Sc2Fe2N3Cl3 (P-6m2, no. 187) by revPBE (remark: not the ground state) -> average DOS within approximately ±0.2 eV of the Fermi level 0.617 states/eV per atom, spin polarisation near the Fermi level -72.31 %, maximum atom-resolved spin moment 3.655 μB
Ta2NbSi6 (C222, no. 21), (001) plane strained biaxially by +2% by r2SCAN -> a 4.881 Å, cell length b 8.455 Å, length of lattice vector c 6.519 Å, mass density 7.694 g/cm³, mean NN distance 2.569 Å, minimum first-shell distance around Si 2.549 Å
alpha-zinc phosphide, (001) plane strained biaxially by -1.6% by PBE -> computed minimum direct band gap 0.295 eV; vs experiment: unstrained Zn3P2 (P42/nmc): band gap 1.5 eV (300 K, direct)
TiCu (P-6m2, no. 187) by PBEsol (remark: without LO-TO splitting) -> ω_max(Γ) 251 cm⁻¹
Y3InC (Pm-3m, no. 221), (110) plane strained biaxially by -2.4% by PET-OMat-S (machine-learned potential) (remark: without LO-TO splitting) -> ω_max(Γ) 383 cm⁻¹
high-temperature clinoenstatite (magnesium metasilicate) (C2/c, no. 15) by PBE -> V/N 11 Å³ per atom; vs experiment: MgSiO3 (Pbca): volume 10.42 Å³/atom (diffraction)
Cd2SeTe (R3m, no. 160) by PET-MAD-S 1.6+D3(BJ) (machine-learned potential) -> Θ_D (elastic) 166.4 K
CaZnGeSb2 (P-6m2) by LDA -> V/N 27 Å³ per atom
GeAs2S2Te2 (Imm2, no. 44) by PBEsol -> ΔH_f 0.0 eV per atom
AuAsSSe (Amm2, no. 38), at 1 gigapascals by LAK -> average DOS within approximately ±0.2 eV of the Fermi level 0.147 states/eV per atom
Ga4SbP3As2 (Cm, no. 8), (001) plane strained biaxially by -2% by PBEsol+D3(BJ) (remark: doubtful: the gap is so narrow that the bands may be crossed or inverted) -> computed minimum direct band gap 0.656 eV
GeSiO4 (C2221, no. 20), +2% uniaxial deformation along [001], cell otherwise fixed by PBE -> hole effective mass m_h* harmonically averaged over directions 2.587 m_e
AgCrSSe (R3m) by MACE-MPA-0 (machine-learned potential) -> minimum optical phonon frequency ω_min at the Γ point (imaginary modes negative) 39.55 cm⁻¹
Sn4S3Se2Te3 (Pm, no. 6), -3.6% strain applied along the [010] axis by PBE+D3(BJ) -> computed energy gap 0.0 eV
Ba2HfZrO6 (P4/mmm, no. 123), (110) plane strained biaxially by -0.8% by PET-MAD-S 1.6 (machine-learned potential) -> strain-induced change in total energy 1.909 meV atom⁻¹, mean biaxial stress (tension positive) -2.658 GPa
YCd2 (P6/mmm), +4.5% biaxial strain in the (11-20) plane by PBE -> V/N 26 Å³ per atom; vs experiment: unstrained YCd2 (P-3m1): volume 24.09 Å³/atom (diffraction)